Simulation summary

CaMnO(SeO$_3$) [P2$_1$2$_1$2$_1$, no. 19] was studied in r2SCAN+U, where its calculated least direct gap equals 3.17 eV.
trigonal ZnU2O6 [P321, no. 150] was studied in r2SCAN meta-GGA, where its calculated least direct gap equals 1.55 eV.
chalcopyrite MgSiAs$_2$ was studied in r2SCAN+rVV10, where its calculated least direct gap equals 1.45 eV. In the lab, it shows a band gap of 1.83 eV.
Within r2SCAN+rVV10, ZnPdScF$_7$ [P$\bar{1}$, no. 2] is found to have a calculated least direct gap of 2.03 eV.
CaGeO$_3$ [I4$_1$/a, no. 88] was studied in r2SCAN meta-GGA, where its calculated least direct gap equals 3.51 eV.
Sr$_2$HfS$_3$ [P6$_3$/mmc, no. 194] was studied in HSE06 hybrid DFT, where its calculated least direct gap equals 0.71 eV.
TiO2 [P42/nmc] was studied in HSE06 hybrid DFT, where its calculated least direct gap equals 4.73 eV. In the lab, TiO2 (anatase, I41/amd) shows a smallest direct gap of 3.5 eV.
KSr$_3$RuO$_6$ [R$\bar{3}$c, no. 167] was studied in HSE06 hybrid DFT, where its calculated least direct gap equals 2.85 eV.
Within HSE06 hybrid DFT, AgSnF$_5$·H$_2$O [Pc, no. 7] is found to have a calculated least direct gap of 4.12 eV and a calculated band gap with spin-orbit coupling of 3.93 eV.
Ca$_4$HfSi$_4$O$_{14}$·5H$_2$O [P1, no. 1] was studied in HSE06 hybrid DFT, where its calculated least direct gap equals 6.18 eV.
Within r2SCAN+U, Ni$_3$GeO$_5$ [R$\bar{3}$m, no. 166] is found to have a calculated least direct gap of 2.85 eV.
ordered Ba$_{0.4}$Ca$_{0.6}$O [P2$_1$/m, no. 11] was studied in r2SCAN meta-GGA, where its calculated least direct gap equals 2.85 eV.
Ba4Sm4Zn2Ni2Mn2Fe2O21 [P-4m2] was studied in HSE06 hybrid DFT (remark: 4f levels left out), where its calculated least direct gap equals 1.95 eV.
Within HSE06 hybrid DFT, MgSc2S4 [Fd-3m] is found to have a calculated least direct gap of 2.63 eV. In experiments on it, the band gap is 3.0 eV (powder, 300 K, optical).
Within r2SCAN+U, MoOF$_2$ [C2, no. 5] is found to have a calculated least direct gap of 1.22 eV.
Na5LiB6O12 [C2] was studied in HSE06 hybrid DFT, where its calculated least direct gap equals 6.04 eV.